First-principles data

Within DFT (PBEsol), Pb$_3$Ti$_5$ (Cmmm) is found to have a crystal density of 9.427 g/cm³, an average nearest-neighbor distance of 2.827 Å, a lattice parameter a of 6.841 Å, a b-axis length of 9.410 Å, a lattice parameter c of 4.712 Å and a mean distance d$_{avg}$ of the 12 nearest atoms from the Pb site of 3.056 Å.
In the lab, Al (Fm-3m) shows a volume of 16.41 Å³/atom (diffraction). aluminium (R$\bar{3}$m) was studied in PET-OMAD-S (machine-learned potential), where its volume equals 16.3 Å³ per atom.